Crystal, Symmetry, System, Method, Volume [Å³ per atom], experimental value
ordered Sn0.5Ge0.5O2, "F-43m, #216", -, SevenNet-l3i5+D3(BJ) (machine-learned potential), 25.1, -
NaAlTe2, "I4/mcm, #140", -, PBEsol, 27.9, -
TiPt3Si3Ge, "Pm, #6", -2% strain applied along the [010] axis, MACE-MPA-0 (machine-learned potential), 15.5, -
PbCdSSe, R3m, -, r2SCAN+rVV10, 24.4, -
Ti3O5, "C2/m, #12", under biaxial strain of +1% in the (100) plane, PBEsol, 10.8, unstrained Ti3O5 (C2/m): volume = 10.93 Å³/atom (diffraction)
CsGaOSe, "Pmm2, #25", at 2 GPa, SevenNet-l3i5 (machine-learned potential), 24.7, -
ordered In0.75Al0.25P, "Amm2, #38", -, PET-MAD-S 1.6 (machine-learned potential), 24.3, -
CrTaO4, "I41md, #109", under biaxial strain of +3% in the (001) plane, SevenNet-0 (machine-learned potential), 11.8, -
AlCu, R-3m, +1.2% uniaxial strain along [0001], EAM (force field), 13.1, unstrained AlCu (C2/m): volume = 14.03 Å³/atom (diffraction)
CdSnO3, "C2/m, #12", under biaxial strain of -1% in the (001) plane, PET-OMAD-S (machine-learned potential), 13.1, -
omega-phase Ti, -, at 6 GPa, PBE, 16.2, Ti (P63/mmc) at ambient pressure: volume = 17.66 Å³/atom (diffraction)
SnSi3, P3m1, -, LDA, 22.8, -
La3Mn4Si6, P-3m1, -, PBE, 20.0, -
HfWCo2, "P4/mmm, #123", -, PBEsol, 13.7, -
V2GeO4F2, "Pnma, #62", under biaxial strain of +2% in the (100) plane, PBEsol, 11.5, unstrained V2GeO4F2 (Pnma): volume = 11.33 Å³/atom (diffraction)
rock-salt ScN, "Fm-3m, #225", -, PBEsol, 11.2, volume = 10.94 Å³/atom (diffraction)
Fe3Co2Mn, "Cmmm, #65", -, MACE-MPA-0 (machine-learned potential), 11.5, -
InGaPSb, R3m, -0.8% uniaxial strain along [0001], PET-OMat-S (machine-learned potential), 28.4, -
Sc2GaAlO6, "P-6m2, #187", under biaxial strain of -3.6% in the (0001) plane, PW91, 10.5, -
ReSSe, R3m, -, LDA, 17.6, -
ordered Ge0.2Si0.8C, "Cm, #8", under biaxial strain of +1.5% in the (100) plane, r2SCAN, 11.2, -
Sc2HfNbAg4, Pmm2, -, r2SCAN, 18.9, -
TiIn, "Pm-3m, #221", -, vdW-DF-cx, 18.9, -
Sn8C7Ge, "P3m1, #156", -, rev-vdW-DF2, 17.6, -
Sr3Zr2SnO9, "P4/mmm, #123", -, TPSS, 14.2, -
Al2PAs, P3m1, -, PBE, 22.2, -
Li2TaNbO6, "P4/m, #83", -, MACE-MPA-0 (machine-learned potential), 11.7, -
ordered Mo0.25W0.75S2, "R3m, #160", -, GFN1-xTB (tight binding), 17.0, -
alpha-Co, -, under biaxial strain of -0.8% in the (0001) plane, r2SCAN, 10.5, unstrained Co (P63/mmc): volume = 11.08 Å³/atom (diffraction)
W4CoAl7, "Imm2, #44", -, PBE, 14.9, -
Ge2SiN4, P21/m, +2% biaxial strain in the (001) plane, MACE-MPA-0 (machine-learned potential), 12.2, -
MnFePt2, "I-4m2, #119", -0.5% strain applied along the [001] axis, PBE, 14.3, -